Task: estimate the PBEsol result for Cd6S3Se2Te (Cm) (-1.5% uniaxial strain along [001]).
Answer: longest distance from Se to its first shell of neighbours 2.652 Å and mean transverse strain 0.573 %

Task: estimate the PBEsol result for TaNb3As2Sb2 (Pmm2).
Answer: volume 19.0 Å³/atom

Q: What does MACE-MPA-0 (machine-learned potential) give for Ru6Ta5Ti (P2/m, #10)?
A: The formation energy is -0.43 eV/atom.

Task: estimate the GW (G0W0 from PBE) result for rhombohedral WS2.
Answer: theoretical band gap 1.30 eV
Experiment gives WS2 (R3m) an optical gap of 2.07 eV (3R).

Task: estimate the PBEsol result for wurtzite ZnSe (P6_3mc, #186) (+1.5% biaxial strain in (0001), no Poisson relaxation).
Answer: electron effective mass 0.09 m_e
Measurements on unstrained ZnSe (F-43m) find an electron mass of 0.17 m_e.

Q: What does WC give for bcc Mo?
A: The density of states at the Fermi level is 0.591 states/eV per atom and the mean Fermi velocity is 8.100 10⁵ m/s.

Q: What does MACE-MPA-0 (machine-learned potential) give for Mg2GeZnO4 (P4/mmm)?
A: The volume is 11.0 Å³/atom.

Task: estimate the PBEsol result for HfGeO4 (C2/m, #12).
Answer: bulk modulus 150 GPa
As measured, HfGeO4 (I41/a) has a bulk modulus of 242 GPa.

Q: What does EAM (force field) give for AlCu (Pm-3m)?
A: The volume is 14.0 Å³/atom.
As measured, AlCu (C2/m) has a volume of 14.03 Å³/atom (diffraction).

Q: What does r2SCAN give for Co3RuSi8 (R-3m, #166)?
A: The density of states within about 0.4 eV of the Fermi level is 0.319 states/eV per atom.

Q: What does PBE give for Ta2O5 (Cmmm, #65) (under uniaxial strain of +1% in the [010] direction)?
A: The lattice constant a is 3.850 Å, the lattice constant b is 13.28 Å, the lattice constant c is 3.891 Å, the density is 7.378 g/cm³, the mean distance to the nearest neighbour is 1.951 Å and the shortest distance from Ta to its first shell of neighbours is 1.922 Å.
Experimentally, unstrained Ta2O5 (β (orthorhombic)) has a density of 8.18 g/cm³ (296 K).

Task: estimate the AM05 result for Pt10AuAlP2 (Pmmm) (remark: doubtful).
Answer: density of states within about 0.4 eV of the Fermi level 0.461 states/eV per atom

Q: What does PBE give for TiZrSr2O6 (P4/mmm, #123)?
A: The theoretical band gap is 1.88 eV.

Q: What does WC give for GaInY2O6 (R3, #146) (under an applied pressure of 12 GPa)?
A: The electron effective mass is 0.35 m_e.

Task: estimate the PBEsol result for InNi2Au2 (P3m1, #156).
Answer: density 13.46 g/cm³, mean distance to the nearest neighbour 2.634 Å, lattice constant a 2.865 Å, lattice constant c 21.73 Å and mean distance from the Ni site to its 12 nearest neighbours 2.724 Å

Q: What does SevenNet-0 (machine-learned potential) give for TiSnS2Te2 (Pm, #6) (remark: doubtful: it includes the strain energy of another functional's geometry)?
A: The formation energy is -0.66 eV/atom.

Task: estimate the PBE+D4 result for Zn3Ag (P-6m2, #187) (+1.2% (0001) biaxial strain).
Answer: theoretical band gap 0.00 eV
Experiment gives unstrained Ag0.25Zn0.75 (alloy, P63/mmc) a band gap of 0 eV (a metal, no gap).

Q: What does PBE give for AlInSc4N6 (C2/m, #12) (under uniaxial strain of -1% in the [001] direction)?
A: The longest distance from Sc to its first shell of neighbours is 2.305 Å and the mean transverse strain is 0.219 %.

Q: What does HSE06@PBE give for ZrSi5N8 (I-4, #82) (under uniaxial strain of +1.6% in the [100] direction)?
A: The theoretical smallest direct gap is 4.454 eV.

Q: What does PET-OMat-S (machine-learned potential) give for PbGeC2 (P-4m2, #115) (under uniaxial strain of +2% in the [110] direction)?
A: The volume is 15.4 Å³/atom.

Q: What does LDA give for NaTl-type AlLi?
A: The volume is 15.3 Å³/atom.

Q: What does HSEsol give for VNbTa2O10 (Pm, #6)?
A: The theoretical smallest direct gap is 3.021 eV.

Q: What does PBEsol give for AlIn3P2As2 (Cm, #8) (-1% (001) biaxial strain)?
A: The lattice constant a is 13.61 Å, the lattice constant b is 4.122 Å, the lattice constant c is 7.251 Å, the density is 4.827 g/cm³, the mean distance to the nearest neighbour is 2.474 Å and the shortest distance from In to its first shell of neighbours is 2.525 Å.

Q: What does PBE give for ScInN2 (Cm)?
A: The electron effective mass is 0.19 m_e.

Q: What does PET-OMat-S (machine-learned potential) give for normal spinel Al2MgO4 (-1.5% biaxial strain in (001), no Poisson relaxation)?
A: The energy relative to the unstrained cell is 5.714 meV/atom and the mean in-plane stress, positive in tension is -6.458 GPa.

Task: estimate the PBE result for BaBC7 (Amm2, #38).
Answer: formation energy -0.22 eV/atom

Q: What does vdW-DF-C09 give for WTiO5 (Amm2, #38) (+2.4% (001) biaxial strain) (remark: doubtful)?
A: The density of states within about 0.2 eV of the Fermi level is 0.096 states/eV per atom.

Task: estimate the GW (G0W0 from PBE) result for 2H-AlCuO2 (P6_3/mmc, #194) (-3.6% (0001) biaxial strain).
Answer: theoretical smallest direct gap 3.318 eV

Q: What does SevenNet-0 (machine-learned potential) give for Al3CuCo2Ru2 (P2/m, #10) (remark: without LO-TO splitting)?
A: The highest zone-center phonon is 347 cm-1.

Task: estimate the PBE result for Ta3WSe6Te2 (P3m1, #156) (remark: doubtful).
Answer: density of states within about 0.4 eV of the Fermi level 0.566 states/eV per atom

Q: What does revTPSS give for SnAu3Pd (P3m1, #156) (-2.25% biaxial strain in (0001), no Poisson relaxation)?
A: The density of states within about 0.2 eV of the Fermi level is 0.418 states/eV per atom.

Task: estimate the PBEsol result for SnBaCs2Br2Cl4 (I4/mmm, #139).
Answer: formation energy -1.83 eV/atom